DFT results

PBEsol gives BaPCl [Cc] ((001)-plane biaxial strain: -2%) an energy relative to the unstrained cell of 4.020 meV/atom and a mean in-plane stress, positive in tension of -1.075 GPa. PET-MAD-S 1.6 (machine-learned potential) predicts that BaSrF4 [P4/mmm] (+1% biaxial strain in the (100) plane) has a volume of 18.2 Å³/atom. rev-vdW-DF2 gives SnZr<sub>2</sub>WS<sub>8</sub> [Pm] (under an applied pressure of 4 GPa) a lattice constant a of 6.338 Å, a lattice constant b of 3.497 Å, a lattice constant c of 11.18 Å, a density of 5.066 g/cm³, a mean distance to the nearest neighbour of 2.480 Å and a mean distance from the S site to its 3 nearest neighbours of 2.526 Å. GFN1-xTB (tight binding) predicts that Si4Ge3Sn [Cm] has a volume of 23.8 Å³/atom. PBE gives K<sub>4</sub>Sb<sub>2</sub>O<sub>5</sub> [Amm2] (under uniaxial strain of -2.4% in the [001] direction) a uniaxial stress, positive in tension of -0.882 GPa. RPBE predicts that Y<sub>2</sub>Se<sub>2</sub>Te [I-4m2] has a volume of 35.5 Å³/atom. SevenNet-0 (machine-learned potential) predicts that SnNiRhMn [F-43m] (under an applied pressure of 15 GPa) has a volume of 13.8 Å³/atom. In experiments on AlRu (Pm-3m), the volume is 13.39 Å³/atom (diffraction). PBEsol gives AlRu [R-3m] a volume of 13.8 Å³/atom. LDA predicts that GeSn<sub>6</sub>C [Pm] has a volume of 26.5 Å³/atom. PBE+D3(BJ) gives InTe [C2/m] (-4.5% biaxial strain in the (001) plane) an energy relative to the unstrained cell of 21.28 meV/atom and a mean in-plane stress, positive in tension of -2.209 GPa. PBEsol predicts that ordered Ge<sub>0.5</sub>Si<sub>0.5</sub>S<sub>2</sub> [I-4] (remark: doubtful) has a hole mass (harmonic mean over directions) of 1.105 m_e. In experiments on KCl (Fm-3m), the band gap is 8.4 eV (direct). HSE06@PBE gives KCl [F-43m] a calculated smallest direct gap of 6.032 eV. PBEsol predicts that SnGa<sub>2</sub>MnO<sub>6</sub> [P-6m2] has a density of 5.947 g/cm³, a mean distance to the nearest neighbour of 2.010 Å, a lattice constant a of 3.348 Å, a lattice constant c of 11.77 Å and a mean distance from the Sn site to its 5 nearest neighbours of 2.026 Å. PBEsol predicts that Zr<sub>4</sub>Hf<sub>2</sub>CB<sub>5</sub> [P3m1] (under uniaxial strain of -3% in the [0001] direction, other dimensions fixed) has a mean distance to the nearest neighbour of 2.361 Å, a shortest distance from Hf to its first shell of neighbours of 2.314 Å and a longest distance from Hf to its first shell of neighbours of 2.416 Å. PET-OMAD-S (machine-learned potential) gives ZrAl<sub>2</sub>BaO<sub>6</sub> [R32] (under an applied pressure of 4 GPa) (remark: without LO-TO splitting) a highest zone-center phonon frequency of 765 cm-1. HSEsol predicts that AgP<sub>2</sub>VSe<sub>6</sub> [C2] has a largest spin moment on one atom of 1.939 μB. optB88-vdW predicts that YGa<sub>2</sub>BN<sub>4</sub> [P3m1] has a hole mass (harmonic mean over directions) of 1.570 m_e. PBEsol gives Al2NP [R3m] (+1% uniaxial strain along [1-100], other dimensions held) a calculated band gap of 0.00 eV. GFN1-xTB (tight binding) predicts that Ga4Al3As7 [R3m] (R3m order with 14% unlike pairs) has a shear modulus (Hill average) of 29.22 GPa and a Young's modulus (Hill average) of 75.49 GPa. HSEsol gives Ga3N2Sb [I-4m2] a calculated band gap of 0.00 eV. LDA predicts that ZrGe<sub>3</sub>O<sub>8</sub> [Cmmm] has a bulk modulus of 238 GPa. Experimentally, PdCs2I6 (Fm-3m) has a = 11.332 Å (single crystal, single-crystal X-ray diffraction). PBEsol gives vacancy-ordered double perovskite PdCs<sub>2</sub>I<sub>6</sub> a density of 5.394 g/cm³, a mean distance to the nearest neighbour of 2.969 Å, a lattice constant a of 11.18 Å and a mean distance from the Cs site to its 12 nearest neighbours of 3.953 Å. LDA predicts that Co2Pd [P-3m1] (-0.75% uniaxial strain along [0001]) has a density of states within about 0.2 eV of the Fermi level of 0.931 states/eV per atom, a mean Fermi velocity of 3.553 10⁵ m/s, a spin polarisation near the Fermi level of -61.01 % and a largest spin moment on one atom of 1.780 μB. r2SCAN+D3(BJ) predicts that ordered Zr<sub>0.5</sub>Ti<sub>0.5</sub>Cl<sub>4</sub> [P2] (remark: doubtful) has a hole mass (harmonic mean over directions) of 1.876 m_e. PET-OMat-S (machine-learned potential) predicts that BVC<sub>2</sub> [P6<sub>3</sub>mc] has a lowest optical phonon at the zone centre (negative if imaginary) of -86.25 cm⁻¹. vdW-DF2 gives CdI2-type CoBr<sub>2</sub> a volume of 26.8 Å³/atom. BLYP predicts that GaAlSc<sub>2</sub>O<sub>6</sub> [R3] has a calculated band gap of 4.11 eV. PBE gives a freestanding sheet of ordered Hg<sub>0.5</sub>Cd<sub>0.5</sub>Cl<sub>2</sub> an ionization energy of 7.60 eV. PBE gives In2PAs [P-4m2] a volume of 28.0 Å³/atom. r2SCAN gives wurtzite CdSe [P63mc] (+1.5% biaxial strain in the (0001) plane) an energy relative to the unstrained cell of 3.283 meV/atom and a mean in-plane stress, positive in tension of 1.202 GPa. SevenNet-l3i5 (machine-learned potential) predicts that TaNb [Cmmm] has a volume of 18.3 Å³/atom. rev-vdW-DF2 gives Co<sub>2</sub>Mo [Fd-3m] ((001)-plane biaxial strain: +1.2%) a calculated band gap of 0.00 eV.